Computed values

Calculations on CrB-type YSi with HISS yield a mean density of states in a window of roughly ±0.2 eV centred on E_F of 0.392 states/eV per atom and a Fermi velocity averaged over the Fermi surface of 5.675 10⁵ m/s.
With DFT-PBEsol, we obtain for tetragonal Al₄GaN₂P₃ (I4̄m2, No. 119) ((001)-plane biaxial strain: +1.6%) (remark: without LO-TO splitting) a highest-frequency Γ mode without LO–TO splitting of 563 cm^-1.
Calculations on orthorhombic PbHfGe₂O₈ (Cmm2, No. 35) with DFT-PBEsol yield an average volume per atom of 11.3 Å3/atom.
With DFT-HSE06, we obtain for orthorhombic MnCu₂SiSe₂Te₂ (Fmm2, No. 42) (remark: without LO-TO splitting) a highest-frequency Γ mode without LO–TO splitting of 388 cm^-1.
With r2SCAN+rVV10, we obtain for rhombohedral AgCaSeBr (R3̄m, No. 166) an average electron effective mass of 0.35 m_e.
With rev-vdW-DF2, we obtain for trigonal Sn₃HfS₄Se₄ (P3m1, No. 156) an average electron effective mass of 0.50 m_e.
Calculations on rhombohedral Al₅N₂P₃ (R3m, No. 160) (-2.4% strain along [112̄0], no Poisson relaxation) with DFT-PBEsol yield an E_strain of 5.226 meV per atom and a uniaxial stress (tension positive) of -4.494 GPa.
As measured, unstrained ZnGeAs2 (I-42d) has a volume of 22.40 Å³/atom (diffraction). Calculations on chalcopyrite ZnGeAs₂ (I4̄2d, No. 122) ((110)-plane biaxial strain: +1.2%) with LC-ωPBE yield an average volume per atom of 21.8 Å3/atom.
Calculations on Zr2NiAl8 (P4/mmm) with r2SCAN+SOC yield a mean density of states in a window of roughly ±0.4 eV centred on E_F of 0.357 states/eV per atom.
Calculations on V2Pd5Pt (I4/mmm) with DFT-HSE06 (remark: not the ground state) yield a formation energy of -0.51 eV/atom.
With DFT-r2SCAN, we obtain for Zn5TeSe4 (Immm) a formation energy of -0.46 eV/atom.
Calculations on monoclinic AlGaHgTe₂Se₂ (C2, No. 5) with r2SCAN+D3(BJ) yield an average volume per atom of 28.9 Å3/atom.
Calculations on rhombohedral GaCdF₆ (R3̄, No. 148) with r2SCAN+SOC yield an average volume per atom of 13.1 Å3/atom.
With r2SCAN+D3(BJ), we obtain for BePbGe2P4 (I-4) (on the lattice of BeCdGe2P4) a mean density of states in a window of roughly ±0.2 eV centred on E_F of 0.456 states/eV per atom.
With DFT-PBEsol, we obtain for orthorhombic NiIrGe₂ (Pmc2₁, No. 26) a mean density of states in a window of roughly ±0.2 eV centred on E_F of 0.312 states/eV per atom, an isotropic shear modulus μ (Hill approximation) of 74.89 GPa, an isotropic Young's modulus in the Voigt–Reuss–Hill (VRH) scheme of 196.3 GPa, a Poisson's ratio (Voigt–Reuss–Hill average) of 0.311, a longitudinal wave velocity of the polycrystalline aggregate of 4.866 km s⁻¹ and an isotropic aggregate V_S of 2.550 km s⁻¹.
With DFT-PBEsol, we obtain for hexagonal SnZnAl (P6₃mc, No. 186) a formation energy of 0.14 eV/atom.
Calculations on YTaO4 (C2/m) with PET-OMat-S+D3(BJ) (machine-learned potential) yield a bulk modulus B_0 of 152 GPa.
Experiment gives Nb (Im-3m) a volume of 17.98 Å³/atom (diffraction). With vdW-DF2, we obtain for bcc Nb an average volume per atom of 19.2 Å3/atom.
With PET-OMat-S (machine-learned potential), we obtain for hexagonal GaAlY (P6̄m2, No. 187) a C44 of 70.55 GPa, a Poisson's ratio (Voigt–Reuss–Hill average) of 0.237, a longitudinal wave velocity of the polycrystalline aggregate of 5.026 km s⁻¹, an isotropic aggregate V_S of 2.949 km s⁻¹ and a θ_D^el of 354.1 K.
Calculations on rhombohedral Al₄In₃P₇ (R3m, No. 160) (+2.4% [11̄00] uniaxial strain) with DFT-PBEsol yield an E_strain of 4.191 meV per atom and a uniaxial stress (tension positive) of 2.514 GPa.
Calculations on TiPtHg (P4/nmm) (+2.4% shear strain between [100] and [001]) with DFT-r2SCAN yield a mean nearest-neighbor separation of 2.736 Å, a shortest Pt nearest-neighbour distance of 2.619 Å and a first-shell Pt bond distance (max.) of 2.971 Å.
With DFT (LDA), we obtain for tetragonal Sn₂YZn (P4/mmm, No. 123) an average volume per atom of 21.7 Å3/atom.
Calculations on monoclinic BiCaTe₃ (C2/m, No. 12) with PET-OMAD-S (machine-learned potential) (remark: doubtful: it relaxed to a cell whose proportions differ from the given one's by over 8%) yield an average volume per atom of 39.3 Å3/atom.
Calculations on monoclinic ordered Cd₀.₅Hg₀.₂₅Zn₀.₂₅Se (Cm, No. 8) ((001)-plane biaxial strain: +1.6%) with Stillinger-Weber (force field) yield an average volume per atom of 27.0 Å3/atom.
With DFT (LDA), we obtain for cubic GaAuYMg (F4̄3m, No. 216) an average volume per atom of 19.2 Å3/atom.
In experiments on unstrained Cu2O (cuprite, Pn-3m), the band gap is 2.1 eV. Calculations on cuprite Cu₂O ([110]–[001] shear strain: +3%) with DFT-HSE06 yield a computed band-gap energy of 1.93 eV.
Experiment gives Ta2Ca2O7 (monoclinic weberite polytype) at ambient pressure a static permittivity of 22.6 (ceramic, microwave frequency, corrected for porosity). With DFT-PBEsol, we obtain for cubic pyrochlore Ta₂Ca₂O₇ (under 5 GPa) a static dielectric constant of 52.0.
With DFT-r2SCAN, we obtain for hexagonal ScRbTe₂ (P6₃/mmc, No. 194) (remark: without LO-TO splitting) a highest-frequency Γ mode without LO–TO splitting of 245 cm^-1.
With DFT (LDA), we obtain for tetragonal In₂ZnGeN₄ (I4̄2m, No. 121) an average volume per atom of 12.9 Å3/atom.
With DFT-HSE06, we obtain for rhombohedral Zn₃Pb₂S₂Te₃ (R3m, No. 160) a computed lowest direct bandgap of 1.138 eV and a reciprocal of the direction-averaged inverse hole effective mass of 0.345 m_e.
When Ta2MgO6 (P42/mnm) is measured, the optical gap is 4.28 eV (at an unstated temperature, from the absorption edge in transmission, on a single crystal). With DFT-HSE06, we obtain for tetragonal Ta₂MgO₆ (P4₂/mnm, No. 136) (+1.6% strain along [110], no Poisson relaxation) a computed band-gap energy of 4.40 eV.
Calculations on tetragonal InAg₈ (I4/mmm, No. 139) with DFT-r2SCAN yield an average volume per atom of 17.8 Å3/atom.